First-principles data

Crystal	Symmetry	System	experiment	Method	Remark	Result
tetragonal Y3Ge2F	P-4m2, #115	-	-	PET-MAD-S 1.6 (machine-learned potential)	-	volume per atom 23.8 A^3/atom
trigonal ScAlB2N4	P3m1, #156	1:1 superlattice	-	DFT (PBEsol)	-	harmonic mean of the directional hole effective masses 0.787 m_e
BaPd2As2	C2/m	-	-	DFT (PBEsol)	-	crystal density 7.989 g/cm^3; average nearest-neighbor distance 2.695 Å; lattice constant a 11.35 Å; lattice parameter b 4.451 Å; c lattice constant 4.468 Å; β angle of the conventional unit cell 112.9 degrees
tetragonal NiCuAl2	P4/mmm, #123	-	-	r2SCAN meta-GGA	doubtful: it includes the strain energy of another functional's geometry	enthalpy of formation -0.48 eV/atom
orthorhombic Hg4S3Se	Amm2, #38	-	-	r2SCAN meta-GGA	doubtful: it includes the strain energy of another functional's geometry	enthalpy of formation -0.20 eV/atom
M'-YTaO4	-	-	formation enthalpy = -2067 kJ/mol (M' monoclinic, powder, 298 K, oxide melt solution calorimetry with literature oxide enthalpies)	MACE-MPA-0 (machine-learned potential)	-	enthalpy of formation -3.43 eV/atom
NbS2	-	2D sheet, double layer, interlayer rotation 180°, S at the Nb top site	-	DFT-LDA	-	work function Φ 6.39 eV
Zr6AlSn	Pm-3	-	-	DFT (PBEsol)	-	mean density of states in a window of roughly ±0.4 eV centred on EF 1.208 states/eV per atom
orthorhombic YMnCo	Imma, #74	-	-	r2SCAN meta-GGA	-	mean density of states in a window of roughly ±0.4 eV centred on EF 0.729 states/eV per atom; electron spin polarization in an energy window around EF -30.29 %; maximum atom-resolved spin moment 3.022 μB
monoclinic Sn2Ge2SSeTe2	Pm, #6	2:2 superlattice	-	rev-vdW-DF2	-	volume per atom 27.4 A^3/atom
LuTlPI	-	sheet, two layers, turned 180°, Tl over Lu	-	rVV10	doubtful	ionization potential 5.47 eV
BiSbSTe2	-	2D sheet, double layer, interlayer rotation 180°, Te at the Sb top site	-	optB88-vdW	-	ionization potential 5.15 eV
hexagonal V4C2AsP	P-6m2, #187	1:1 superlattice	-	r2SCAN meta-GGA	-	crystal density 6.068 g/cm^3; average nearest-neighbor distance 2.167 Å; lattice constant a 3.087 Å; c lattice constant 11.07 Å; mean interatomic distance between arsenic and its 6 nearest neighbouring atoms 2.535 Å; mean interatomic distance between phosphorus and its 6 nearest neighbouring atoms 2.412 Å
SrPbPI	-	sheet, two layers, parallel, Pb over Sr	-	DFT-LDA	-	binding energy per unit area between the two layers 0.193 J m-2
orthorhombic FeCoPtNi	Pmmm, #47	-	Fe0.25Co0.25Ni0.25Pt0.25 (alloy, Fm-3m): saturation moment per atom = 1.456 μB (50 K, isothermal magnetization curve)	DFT (PBE)	-	magnetization M 1.41 μB per atom
rhombohedral HfTiCO	R3m, #160	-	-	r2SCAN meta-GGA	-	mean density of states in a window of roughly ±0.4 eV centred on EF 0.356 states/eV per atom
trigonal WVSeSTe2	P3m1, #156	1:1 superlattice	-	vdW-DF-C09	-	volume per atom 21.5 A^3/atom
HgZnSe2	P63mc	-	-	PBE+D4	doubtful: it includes the strain energy of another functional's geometry	enthalpy of formation -0.38 eV/atom
rhombohedral PdBrCl	R-3m, #166	4:4 superlattice	-	vdW-DF-cx	-	calculated energy gap 0.00 eV
tetragonal CoNiSi4	P4/nmm, #129	2:2 superlattice	-	DFT (PBEsol)	-	volume per atom 12.7 A^3/atom
KLiTaNbO6	R3	2 + 2 superlattice	-	DFT (PBE)	doubtful: it includes the strain energy of another functional's geometry	enthalpy of formation -2.71 eV/atom
In2IBr	Amm2	1 + 1 superlattice	-	DFT (PBEsol)	-	volume per atom 32.6 A^3/atom
rhombohedral Ni3Se2	R32	-	-	DFT (PBEsol)	-	calculated energy gap 0.00 eV
silver subfluoride (Ag2F)	P-3m1, #164	-	formation enthalpy = -50.3 kcal/mol	SCAN	doubtful: it includes the strain energy of another functional's geometry	enthalpy of formation -0.83 eV/atom